In the lab, CoGa (Pm-3m) shows a = 2.88 Å (CsCl type). At the r²SCAN level, B2 CoGa (Pm-3m) shows a lattice constant a of 2.844 Å, a density of 9.286 g/cm³, a mean distance to the nearest neighbour of 2.463 Å, a shortest distance from Co to its first shell of neighbours of 2.463 Å and a longest distance from Co to its first shell of neighbours of 2.463 Å.

At the r²SCAN level, Zr2Ta5 (No. 139) shows a lattice constant a of 3.339 Å, a lattice constant c of 24.52 Å, a density of 13.21 g/cm³ and a mean distance to the nearest neighbour of 2.884 Å.

According to r²SCAN, Y4CoIrPd (No. 10) has a lattice constant a of 8.307 Å, a lattice constant b of 4.794 Å, a lattice constant c of 8.307 Å, a density of 7.595 g/cm³, a mean distance to the nearest neighbour of 2.904 Å and a β of the conventional cell of 109.5 °.

According to r²SCAN, Ba3ZrTi2O9 (No. 25) (+2% biaxial strain parallel to (010)) has a lattice constant a of 4.159 Å, a lattice constant b of 11.95 Å, a lattice constant c of 4.242 Å, a density of 5.852 g/cm³, a mean distance to the nearest neighbour of 2.130 Å and a shortest distance from O to its first shell of neighbours of 1.810 Å.

According to r²SCAN, Hg3TeSe2 (Cmc21) (-2% uniaxial strain along [001]) has a lattice constant a of 13.48 Å, a lattice constant b of 7.771 Å, a lattice constant c of 7.180 Å, a density of 7.833 g/cm³, a mean distance to the nearest neighbour of 2.707 Å and a shortest distance from Se to its first shell of neighbours of 2.684 Å.

According to r²SCAN, Y2ZnSnO6 (No. 12) (external pressure of 2.5 GPa) has a lattice constant a of 9.747 Å, a lattice constant b of 5.495 Å, a lattice constant c of 5.448 Å, a density of 6.223 g/cm³, a mean distance to the nearest neighbour of 2.066 Å and a shortest distance from Y to its first shell of neighbours of 2.185 Å.

According to r²SCAN, TiHf2TaSi4 (No. 47) has a lattice constant a of 3.721 Å, a lattice constant b of 4.624 Å, a lattice constant c of 7.537 Å, a density of 8.938 g/cm³ and a mean distance to the nearest neighbour of 2.622 Å.

At the r²SCAN level, TiZnAl (No. 194) shows a lattice constant a of 4.251 Å, a lattice constant c of 5.867 Å, a density of 5.072 g/cm³ and a mean distance to the nearest neighbour of 2.589 Å.

At the r²SCAN level, MnZnGa4O8 (No. 216) (-2% biaxial strain parallel to (111)) shows a lattice constant a of 8.335 Å, a density of 6.052 g/cm³, a mean distance to the nearest neighbour of 1.973 Å, a shortest distance from Zn to its first shell of neighbours of 1.964 Å, a longest distance from Zn to its first shell of neighbours of 1.990 Å and a strain normal to the (111) plane of 1.495 %.

At the HSE06+D3 level, PF3 (No. 40) (-1.5% biaxial strain parallel to (100)) shows a lattice constant a of 8.096 Å, a lattice constant b of 8.013 Å, a lattice constant c of 4.406 Å, a density of 2.044 g/cm³, a mean distance to the nearest neighbour of 1.576 Å and a shortest distance from P to its first shell of neighbours of 1.576 Å.

Experiment gives AsS (realgar, P21/c) a density of 3.56 g/cm³ (298 K). At the rVV10 level, AsS (No. 12) shows a lattice constant a of 12.91 Å, a lattice constant b of 3.460 Å, a lattice constant c of 4.381 Å, a density of 3.660 g/cm³, a mean distance to the nearest neighbour of 2.338 Å and a β of the conventional cell of 96.97 °.

Experimentally, unstrained BaNbO3 (Pm-3m) has a = 4.039 Å (diffraction). At the r²SCAN level, cubic perovskite BaNbO3 (Pm-3m) (-0.5% biaxial strain in the (111) plane) shows a lattice constant a of 4.092 Å, a density of 6.743 g/cm³, a mean distance to the nearest neighbour of 2.214 Å, a shortest distance from Nb to its first shell of neighbours of 2.046 Å, a longest distance from Nb to its first shell of neighbours of 2.046 Å and a strain normal to the (111) plane of 0.444 %.